Benchmark for BiTeBr (P3m1)

Band gap: calculated: PBE 1.35 eV; LDA 0.89 eV; HSE06+D3 1.59 eV; optB86b-vdW 1.08 eV; HSE06 1.71 eV; r2SCAN+D4 1.48 eV; HLE17 1.68 eV; vdW-DF-cx 1.09 eV; r2SCAN 1.55 eV; PBE0 2.44 eV; evGW0 1.93 eV; r2SCAN+D3 1.46 eV; rev-vdW-DF2 1.05 eV; DD-RSH-CAM with spin-orbit coupling 0.83 eV | measured: 0.6 eV (polar trigonal layered, optical spectroscopy); 0.54 eV; 0.55 eV (optical gap, E parallel to c); 0.62 eV
Formation energy: calculated: vdW-DF3-opt2 -0.478 eV/atom; HSE06+D3(BJ) -0.601 eV/atom; RPA@r2SCAN -0.568 eV/atom; r2SCAN+D3(BJ) -0.644 eV/atom; r2SCAN+D3 -0.551 eV/atom; PET-OMat-S+D3(BJ) (machine-learned potential) -0.6 eV/atom; r2SCAN -0.561 eV/atom; r2SCAN+D4 -0.555 eV/atom; HSE06+D3 -0.501 eV/atom; r2SCAN+rVV10 -0.548 eV/atom; vdW-DF-cx -0.471 eV/atom; rev-vdW-DF2 -0.599 eV/atom; PBE -0.508 eV/atom; LDA -0.603 eV/atom | measured: -127.2 kJ/mol, or -0.4394 eV/atom (formation enthalpy, 298 K, from decomposition vapour pressure data)
Lattice constant c: calculated: r2SCAN+D3(BJ) 6.629 Å | measured: 6.47 Å; 6.48 Å (CdI2 type (C6)); 6.449 Å (295 K, powder X-ray diffraction)
Direct gap: calculated: HSE06+D3 1.59 eV; PBE 1.46 eV; HSE06 1.72 eV; r2SCAN+rVV10 1.44 eV; r2SCAN+D4 1.50 eV; HSE06+D3(BJ) 1.59 eV; PBE0 2.46 eV; r2SCAN 1.60 eV; evGW0 from PBE 1.95 eV; r2SCAN+D3(BJ) 1.47 eV; rev-vdW-DF2 1.06 eV; HLE17 1.69 eV; vdW-DF-cx 1.09 eV; LDA 0.89 eV | measured: 0.5 eV (smallest direct gap, 295 K, absorption edge); 0.59 eV (smallest direct gap, absorption edge)
Electron mass: calculated: r2SCAN+rVV10 0.23 m_e | measured: 0.16 m_e (in the basal plane, Shubnikov-de Haas oscillations)
Bulk modulus: calculated: r2SCAN+D4 20 GPa; r2SCAN+rVV10 22 GPa | measured: 22 GPa (ordered layered BiTeI-type, P3m1, powder, 300 K, high-pressure X-ray diffraction)
Lattice constant a: calculated: r2SCAN+D3(BJ) 4.288 Å | measured: 4.23 Å; 4.266 Å; 4.251 Å (295 K, powder X-ray diffraction)
Lattice thermal conductivity at 300 K: calculated: Boltzmann equation in r2SCAN+rVV10 2.28 W/(m K); Boltzmann equation in r2SCAN+D4 2.29 W/(m K); rev-vdW-DF2 2.07 W/(m K); PET-OMat-S+D3(BJ) (machine-learned potential) 2.124 W/(m K); r2SCAN+D3(BJ) 2.273 W/(m K) | measured: 1.3 W/(m K) (thermal conductivity, 295 K, less the electrons' part, experimental lattice part)
Highest zone-center phonon (calculated without LO-TO splitting): calculated: r2SCAN+D4 161 cm⁻¹; r2SCAN+D3(BJ) 161.9 cm⁻¹; rev-vdW-DF2 156.1 cm⁻¹; PET-OMat-S+D3(BJ) (machine-learned potential) 159.6 cm⁻¹ | measured: 152 cm⁻¹ (ambient-pressure layered phase, BiTeI type, single crystal, 300 K, Raman spectroscopy)
Density: calculated: r2SCAN+D4 6.48 g/cm³; vdW-DF-cx 6.73 g/cm³; r2SCAN 6.24 g/cm³; r2SCAN+rVV10 6.57 g/cm³; vdW-DF3-opt2 6.66 g/cm³; PBE 5.85 g/cm³; HSE06+D3 7 g/cm³; r2SCAN+D3 6.55 g/cm³; optB86b-vdW 6.61 g/cm³; r2SCAN+D3(BJ) 6.553 g/cm³ | measured: 6.65 g/cm³ (experimental density)